Benchmark for NaInCr2O8·2H2O (C2/m)

### Volume
| source | value | notes |
|---|---|---|
| DFT-r2SCAN | 11.35 Å³/atom | calculated |
| expt. | 11.40 Å³/atom | 293 K, diffraction |